DFT results

PBEsol predicts that Cd$_{5}$MgS$_{4}$Se$_{2}$ (space group P-3m1) has a volume of 20.2 Å³/atom.
PBEsol gives Pb$_{4}$SeSn$_{2}$Te$_{5}$ (space group P3m1) a volume of 31.8 Å³/atom.
rVV10 predicts that HfIn$_{2}$N$_{2}$ (space group R-3m) has a volume of 18.2 Å³/atom.
WC predicts that CaSr$_{2}$Te$_{3}$ (space group P-3m1) has a direction-averaged hole mass m$_{h}$ (harmonic mean) of 0.331 mₑ.
r²SCAN+D3(BJ) gives rhombohedral Sb2Te3 (space group R-3m) (+1.6% uniaxial strain along [1-100], other dimensions held) (remark: without LO-TO splitting) a maximum zone-center phonon frequency (no LO-TO splitting) of 170 cm-1. Experimentally, unstrained Sb2Te3 (rhombohedral, R-3m) has a highest zone-centre phonon of 165 cm⁻¹ (Raman spectroscopy).
PBEsol gives tetragonal molybdenum digermanide (+1.6% uniaxial strain parallel to [001]) a calculated bandgap energy of 0.00 eV. Measurements on unstrained MoGe2 (phase not stated) find a band gap of 0 eV (metallic, no gap).
PET-MAD-S 1.6 (machine-learned potential) predicts that LaAg2Al2 (space group I4/mmm) (remark: doubtful: it relaxed to a cell whose proportions differ from the given one's by over 8%) has an enthalpy of formation of -0.39 eV per atom.
HSE06 gives D019 AlZr$_{3}$ a calculated bandgap energy of 0.00 eV. When AlZr3 (Pm-3m) is measured, the band gap is 0 eV (a metal, no gap).
HSE06 gives Rb2MnSnS4 (space group I-42m) an enthalpy of formation of -1.04 eV per atom.
TASK predicts that mercuric sulfide (HgS) (space group Fm-3m) (in the PbS lattice) has a DOS within ~0.2 eV of E$_{F}$ of 0.571 states/eV per atom and an average Fermi velocity of 3.853 10⁵ m/s.
PET-OMAD-S (machine-learned potential) gives FeB-type CuLa (remark: doubtful: it relaxed to a cell whose proportions differ from the given one's by over 8%) a B$_{0}$ of 59 GPa.
r2SCAN gives Al$_{2}$As$_{2}$InP (space group P3m1) a calculated bandgap energy of 1.28 eV.
PBEsol+U+SOC gives Co$_{2}$DyTi$_{2}$ (space group I4/mmm) (+1.5% uniaxial deformation along [100], cell otherwise fixed) (remark: doubtful) a DOS within ~0.2 eV of E$_{F}$ of 0.858 states/eV per atom.
LDA gives AgRhSe$_{2}$ (space group R-3m) (remark: without LO-TO splitting) a maximum zone-center phonon frequency (no LO-TO splitting) of 229 cm-1.
r2SCAN predicts that α-lead(IV) oxide (shear strain of +2.4% between the [001] and [100] directions) has a strain energy of 1.337 meV atom⁻¹ and a τ$_{shear}$ of 1.302 GPa.
r2SCAN predicts that Cu$_{2}$MoTi$_{3}$ (space group P4/mmm) has an a-axis length of 3.162 Å, a unit cell dimension c of 8.885 Å, a calculated density of 6.855 g/cm³, an average nearest-neighbor distance of 2.657 Å and an avg. distance from Cu to its 14 NNs of 2.857 Å.